First-principles data

tetragonal Br₂LuO₂Sc (P4mm), biaxially strained by -1.2% in the (001) plane by PBE+D3(BJ) => energy relative to the unstrained cell 3.384 meV/atom, mean in-plane stress, positive in tension -2.396 GPa
tetragonal ordered Ga₀.₅Al₀.₅P (P4̄m2) by PET-OMAD-S (machine-learned potential) => elastic constant C44 56.87 GPa, Poisson's ratio (Hill average) 0.270, Vickers hardness (empirical estimate) 6.604 GPa, longitudinal speed of sound in a polycrystal 6.541 km/s, transverse speed of sound in a polycrystal 3.671 km/s, elastic Debye temperature 445.9 K
ScGaN2 (R-3m) by GGA-PBEsol => shear modulus (Hill average) 132.4 GPa, Young's modulus (Hill average) 330.3 GPa, elastic constant C11 430.7 GPa, elastic constant C12 128.8 GPa, elastic constant C13 98.18 GPa
trigonal ordered MgS₀.₅Se₀.₅ (P3m1) by MS2 => calculated smallest direct gap 3.368 eV
RbLuPI (R3m), at 4 GPa by GGA-PBE => calculated smallest direct gap 2.068 eV
orthorhombic Al₄TiW (Amm2), -1% [001] uniaxial strain by EAM (force field) => volume 17.1 Å³/atom
nickel by r²SCAN => elastic Debye temperature 502.8 K [expt.: Debye temperature = 450 K (fcc)]
chalcopyrite silver aluminum diselenide (I4̄2d), 3 GPa by GGA-PBE => change in volume -4.909 %
monoclinic C₅Nb₆, biaxially strained by +2.4% in the (001) plane by GGA-PBEsol => lattice constant a 5.572 Å, lattice constant b 9.628 Å, lattice constant c 5.371 Å, density 7.593 g/cm³, mean distance to the nearest neighbour 2.140 Å, shortest distance from C to its first shell of neighbours 2.101 Å [expt.: C5Nb6 (C2/m): a = 5.447, b = 9.435, c = 5.447 Å (diffraction, on the paper's own axes)]
rhombohedral ordered In₀.₄Sc₀.₂Al₀.₄N (R3m) by PET-OMat-S (machine-learned potential) => lowest optical phonon at the zone centre (negative if imaginary) 59.21 cm⁻¹
rock-salt lanthanum monoselenide (Fm3̄m) by PET-OMAD-S (machine-learned potential) => volume 27.3 Å³/atom [expt.: volume = 27.82 Å³/atom (diffraction)]
CoPd (R-3m), on the lattice of CoCu by optB88-vdW => magnetic moment 1.01 μB/atom [expt.: unstrained CoPd (alloy, Fm-3m): saturation moment per atom = 1.165 μB (magnetic induction)]
orthorhombic ordered In₀.₇₅Al₀.₂₅P₀.₅Sb₀.₅ (Amm2) by GGA-PBE (remark: without LO-TO splitting) => highest zone-center phonon 338 cm-1
half-Heusler MnPtSb by GGA-PBEsol => volume 19.3 Å³/atom [expt.: volume = 19.96 Å³/atom (diffraction)]
trigonal Cu₇GeSi (P3m1) by GGA-PBE => formation energy 0.01 eV/atom
orthorhombic ordered Si₀.₅Ge₀.₅ (Imm2), biaxially strained by -1.5% in the (100) plane by PET-OMAD-S (machine-learned potential) => lowest optical phonon at the zone centre (negative if imaginary) 92.13 cm⁻¹
monoclinic Ag₃Ni₃Sn₂ (Pm) by GGA-PBE => volume 16.3 Å³/atom
rhombohedral As₂In₄NP (R3m) by r²SCAN => density 5.567 g/cm³, mean distance to the nearest neighbour 2.442 Å, lattice constant a 4.091 Å, lattice constant c 40.38 Å, mean distance from the In site to its first shell of neighbours 2.502 Å
orthorhombic AgMo (Cmmm), -1% [001] uniaxial strain by PET-OMAD-S (machine-learned potential) => lowest optical phonon at the zone centre (negative if imaginary) 69.33 cm⁻¹
stishovite (silicon(IV) oxide) by HSE06@PBE => calculated smallest direct gap 7.848 eV [expt.: optical gap = 8.75 eV (single crystal, 290 K, optical absorption threshold)]
orthorhombic HgMn₂Sn (Pmmm), biaxially strained by +3% in the (100) plane by DFT-LDA => magnetic moment 0.00 μB/atom
CaCu5-type Cu₅La by GGA-PBEsol => volume 15.2 Å³/atom
cubic EuPb₃ (Pm3̄m) by GGA-PBEsol (remark: not the ground state) => lowest optical phonon at the zone centre (negative if imaginary) 45.23 cm⁻¹
monoclinic Nb₂O₈TiW (Pm), biaxially strained by +1.6% in the (001) plane by GGA-PBE => density of states within about 0.4 eV of the Fermi level 0.528 states/eV per atom, mean in-plane stress, positive in tension 4.204 GPa
hexagonal ordered K₁.₅Na₁.₅Bi (P6̄m2) by PET-OMat-S (machine-learned potential) (remark: without LO-TO splitting) => highest zone-center phonon 145 cm-1
monoclinic AlAs₆Ga₅ (Cm), biaxially strained by -0.75% in the (001) plane by HSE06@PBE => calculated band gap 1.13 eV
cubic ordered Ge₀.₅Sn₀.₅TiO₃ (Fm3̄m) by RPBE (remark: doubtful: it includes the strain energy of another functional's geometry) => formation energy -1.86 eV/atom
Ba2ZrSi2O8 (P4bm) by GGA-PBE => calculated band gap 4.48 eV
hexagonal ordered Ba₁.₅Sr₁.₅MnN₃ (P6̄), biaxially strained by +1.5% in the (0001) plane by GGA-PBEsol => volume 21.0 Å³/atom
trigonal AlGa₄InN₆ (P3m1) by revPBE => electron effective mass 0.17 m_e
tetragonal O₅SbTa (I4mm), 4 GPa by PET-MAD-S 1.6 (machine-learned potential) => volume 17.7 Å³/atom
SSnTe, 2D form by r²SCAN => density of states within about 0.2 eV of the Fermi level 0.175 states/eV per atom